crystal & space group & case & theory & remark & result & measured \\
\hline
Mg2Pd3Bi & C2/m & - & DFT-LDA & - & DOS within ~0.4 eV of E$_F$ 0.338 states/eV per atom & - \\
MnCaAsH & No. 129 & neutral H vacancy, 32-atom supercell & DFT-LDA & - & DOS within ~0.4 eV of E$_F$ 0.619 states/eV per atom; spin polarization P close to the Fermi level -17.91 %; M$_{tot}$ per cell 29.85 Bohr magnetons; highest spin moment of any atom 3.891 Bohr magnetons & - \\
MoPt & Pmma & (110) surface, 5.8 Å film & HSEsol & doubtful: it includes the strain energy of another functional's geometry & surface energy 3.3 J/m2 & - \\
AuPd$_8$Y$_3$ & No. 8 & Cu at the Pd position (site 4 of 4), 1/24 substitution & r2SCAN+D3(BJ)+SOC & doubtful: the cells may differ in a second way, such as a distortion that only some of them made, so their differences needn't come from the stated change & DOS within ~0.4 eV of E$_F$ 0.415 states/eV per atom & - \\
wurtzite-stannite CdCu$_2$SiSe$_4$ & - & Sn at the Si position, 1/4 substitution & r2SCAN+SOC & doubtful: it includes the strain energy of another functional's geometry & substitutional energy 0.4 eV & - \\
zircon-type CrEuO$_4$ & - & - & DFT (PBEsol) & - & mean atomic volume 14 Å³ per atom & volume 13.76 Å³/atom (diffraction) \\
Pt$_9$YCa$_2$ & No. 12 & Hf at the Ca position, 1/6 substitution & DFT (PBEsol) & - & DOS within ~0.4 eV of E$_F$ 0.660 states/eV per atom & - \\
AlIn$_2$PAs$_2$ & No. 119 & - & DFT (PBEsol) & - & bulk modulus B 65 GPa & - \\